Calculated properties

LiFeCl6 (P-1); PBEsol; total magnetic moment per atom: 0.00 μB/atom
TiVS4 (P2/m); HISS; total magnetic moment per atom: 0.17 μB/atom
KLa2FeO6 (R-3, rhombohedral); AM05; total magnetic moment per atom: 0.30 μB/atom
AuFe2Zn (P4/mmm, tetragonal); WC; total magnetic moment per atom: 1.27 μB/atom
TaMn3Ge2C2 (P3m1, trigonal); AM05; total magnetic moment per atom: 0.71 μB/atom
ZrNb2ReS8 (P3m1, trigonal), biaxially strained by +1.6% in the (0001) plane; HISS; total magnetic moment per atom: 0.16 μB/atom
CoFCl (P2_1/m, monoclinic); PBEsol+SOC; total magnetic moment per atom: 1.00 μB/atom
TaCo2Al (Fm-3m), -1.5% biaxial strain in the (001) plane; HSE06; total magnetic moment per atom: 0.50 μB/atom [measured: unstrained TaCo2Al (Fm-3m): saturation moment per atom = 0.375 μB]
TiSn (P6/mmm, hexagonal); PBEsol; total magnetic moment per atom: 0.06 μB/atom
Ba2SrRuO6 (I4/m, tetragonal); vdW-DF2 (remark: not the ground state); total magnetic moment per atom: 0.20 μB/atom
La2Co3Ni (R-3m, rhombohedral); r²SCAN (remark: doubtful: it relaxed to a cell whose proportions differ from the given one's by over 8%); total magnetic moment per atom: 0.50 μB/atom
CsLiMnTe2 (I-4m2, tetragonal), biaxially strained by +1.6% in the (001) plane; r²SCAN (remark: not the ground state); total magnetic moment per atom: 1.00 μB/atom